When Ga3AlP2As2 in #156 is calculated with MACE-MPA-0 (machine-learned potential), the volume per atom is 22.3 Å³/atom.

When pyrochlore Sc2Si2O7 ((111) biaxial strain, ε = -1%) is calculated with rigid-ion Morse (force field), the volume per atom is 9.7 Å³/atom. As measured, unstrained Sc2Si2O7 (C2/m) has a volume of 11.47 Å³/atom (diffraction).

When KNaMg2Bi2 in #99 is calculated with PET-OMat-S (machine-learned potential), the volume per atom is 32.6 Å³/atom.

When CaRhNiSi2 in I-4m2 is calculated with SevenNet-l3i5 (machine-learned potential), the volume per atom is 16.2 Å³/atom.

When Ba2Ca2IBr7 in #8 is calculated with rVV10, the volume per atom is 38.2 Å³/atom.

We ran optPBE-vdW on GeSi3 in #115 ((001) biaxial strain, ε = -1.5%) and found that its volume per atom is 20.9 Å³/atom.

When Cu3Au-type ZrPt3 is calculated with DFT (PBEsol), the volume per atom is 16.0 Å³/atom. In experiments on it, the volume is 15.88 Å³/atom (diffraction).

When Sr2NbO4 in #139 is calculated with DFT (r2SCAN), the volume per atom is 14.6 Å³/atom.

When Ba2LaRuO6 in #148 is calculated with SevenNet-0 (machine-learned potential) (remark: not the ground state), the volume per atom is 16.1 Å³/atom. Experiment gives Ba2LaRuO6 (P-1) a volume of 15.59 Å³/atom (diffraction).

When Be3Zn3SeTe5 in #156 is calculated with DFT (r2SCAN), the volume per atom is 24.6 Å³/atom.

We ran DFT (LDA) on Cu2Sc2STe3 in #5 ((100) biaxial strain, ε = +0.5%) and found that its volume per atom is 21.9 Å³/atom.

We ran vdW-DF2 on TiNb2Mo3 in #35 ((100) biaxial strain, ε = +3.6%) and found that its volume per atom is 18.4 Å³/atom.